Calculated properties

| Crystal | Space group | Case | Method | ΔH$_f$ [eV atom⁻¹] | experiment |
|---|---|---|---|---|---|
| BeMnGe | P6$_3$/mmc, hexagonal | - | r²SCAN | 0.00 | - |
| D019 GaTi$_3$ | P6$_3$/mmc, hexagonal | - | GGA-PBE | -0.32 | - |
| cubic sodium metaantimonate | Fd$\bar{3}$m, cubic | - | GGA-PBEsol | -1.62 | - |
| TcLi$_2$O$_3$ | R$\bar{3}$c, rhombohedral | - | r²SCAN | -1.95 | - |
| NaTl2CrCl6 | P-3m1 | - | r2SCAN+U | -1.48 | - |
| strontium superoxide | Immm, orthorhombic | - | r²SCAN | -1.11 | - |
| SnPtZr | P6$_3$mc, hexagonal | - | GGA-PBE | -0.87 | - |
| FeWP$_2$ | P6$_3$/mmc, hexagonal | - | r²SCAN | -0.41 | - |
| NbNaO$_2$ | P6$_3$/mmc, hexagonal | - | GGA-PBEsol | -2.29 | - |
| Ti$_2$O$_3$F | Amm2, orthorhombic | - | r²SCAN | -3.35 | - |
| titanium(IV) oxide | C2, monoclinic | - | HSE | -3.07 | TiO2 (rutile, P42/mnm): formation enthalpy -944 kJ/mol, or -3.261 eV/atom (298 K) |
| monoclinic lithium manganese dioxide | - | - | r2SCAN+U | -2.16 | LiMnO2 (Pmmn): formation enthalpy -839.4 kJ/mol (powder, 300 K) |
| NaCl-type scandium monosulphide | - | - | r2SCAN+rVV10 | -2.15 | formation enthalpy -413 kJ/mol (NaCl type, 298 K) |
| Fe2CrO6 | I4122 | - | GGA-PBE | -1.44 | - |
| Co$_5$Ce$_2$B$_2$ | R$\bar{3}$m, rhombohedral | - | r²SCAN | -0.30 | - |
| Cr$_2$MoVGe | R3m, rhombohedral | no spin | r²SCAN | -0.03 | - |